DFT results

compound	symmetry	method	bulk modulus B0 [GPa]	observed
Ge2TeI2	R-3m	r2SCAN+rVV10	25	-
Cs3Ca2Mo2O8(AsO4)	C2/c	r²SCAN	44	-
Ga13O6Se9	C2	r²SCAN	30	-
Si3C2S2	P-4m2	r2SCAN+D4	62	-
B2O3	Aea2	r²SCAN	231	B2O3 (Cmc21): bulk modulus = 169 GPa (powder, synchrotron X-ray diffraction in a diamond anvil cell)
Sc3MoO6	R-3	r2SCAN+U	185	-
YScSe2	R-3m	GGA-PBEsol	89	-
Ba2Si5N8	Pmn2_1	r²SCAN	174	-
YZr3Ni5Sb5	P1	r²SCAN	110	-
CdZn2O3	Cc	r²SCAN	133	-
Mg3Ta3Au4	P4/mmm	r²SCAN	121	-
α-VO(SO4)	-	r2SCAN+U	56	-
K2Cu4O3	I4/mmm	r2SCAN+U	23	-
Cu5AlSi	Cm	r²SCAN	157	-
NaGa(CN2)2	Pnma	r2SCAN+rVV10	52	-
double perovskite Sr2AlTaO6	Fm-3m	r²SCAN	188	-
W5Ir2B14	Pmmn	r²SCAN	311	-
PdCuBe4	F-43m	r²SCAN	160	-
InO	I4/mmm	r2SCAN+rVV10	99	-
Li2FeCoAs2	P-4m2	r²SCAN	56	-
K2FeAlO4	I-4	r2SCAN+U	67	-
LiFe2Ga2RhO8	P4_32_12	r2SCAN+U	183	-
BaCuSi2O6	I4/mmm	r2SCAN+U	86	-
HfNbBi2	P4/nmm	r2SCAN+D4	45	-